First-principles data

The (101) surface of ScTi5N3 (Pmn21) was studied in r²SCAN, where its surface energy equals 2.5 J/m2.
Within DD-r2SCANH with spin-orbit coupling, triclinic BiB₂AsO₆ (P1) is found to have a calculated band gap of 5.2 eV.
trigonal Hf₁₁Al₃B₁₆ (P3̄m1) was studied in r²SCAN, where its energy of formation equals -0.9 eV/atom.
Within r2SCAN+rVV10, the (021) facet of orthorhombic CdF₂·2H₂O (C222₁) is found to have a surface energy of 0.5 J/m2.
Within HSE06+D3, orthorhombic NaNbO₃ (sodium metaniobate) (P2₁2₁2₁) is found to have an energy of formation of -2.6 eV/atom. Experiment gives NaNbO3 (Pbcm) a formation enthalpy of -1315.9 kJ/mol (298 K).
tetragonal PdSe (palladium monoselenide) (P4₂/mbc) was studied in HSE, where its volume equals 20 Å³/atom. In the lab, it shows a volume of 19.50 Å³/atom (153 K, diffraction).
Within r²SCAN, monoclinic Sc₇IrMo₈O₃₂ (C2/m) is found to have a density of 5.40 g/cm³, an energy above competing phases of 97 meV/atom and a cohesive energy of 6.20 eV/atom.
tetragonal Ga₂Al₄Sb₃As₃ (P4̄m2) was studied in r2SCAN+rVV10, where its density equals 4.53 g/cm³ and its cohesive energy equals 3.60 eV/atom.
The (010) facet of orthorhombic Ta₃ZnN (Cmcm) was studied in r²SCAN, where its surface energy equals 2.8 J/m2.
The (213̄0) facet of hexagonal ordered Cs₀.₇₅K₀.₂₅SnP (P6₃mc) was studied in r²SCAN (remark: perhaps lowered by a distortion), where its surface energy equals 0.4 J/m2.
Ca2HfO4 (Pbca) was studied in HSE, where its volume equals 14 Å³/atom.
Gd₃Al₅O₁₂ garnet was studied in an estimate of Ce³⁺'s light (r2SCAN+U ΔSCF and a learned potential's force constants), where its estimated Stokes shift of Ce³⁺ equals 0.33 eV and its estimated width of each of Ce³⁺'s two emission bands at 300 K equals 255 meV.
wurtzite silver monoiodide was studied in r2SCAN+rVV10, where its density equals 5.60 g/cm³, its energy above competing phases equals 20 meV/atom and its cohesive energy equals 2.54 eV/atom. Measurements on it find a density of 5.683 g/cm³ (α, hexagonal, 293 K). Measurements on AgI (phase not stated) find a cohesive energy of 109 kcal/mol.
trigonal Ta₉In₃N₄ (P3̄1m) was studied in r²SCAN, where its energy of formation equals -0.7 eV/atom.
trigonal W₃Te₂Se₄ (P3m1) was studied in HSE, where its calculated least direct gap equals 1.05 eV.
Within r2SCAN+rVV10, the (106) facet of tetragonal Li₃In₂AlTe₆ (I4̄2d) is found to have a surface energy of 0.5 J/m2.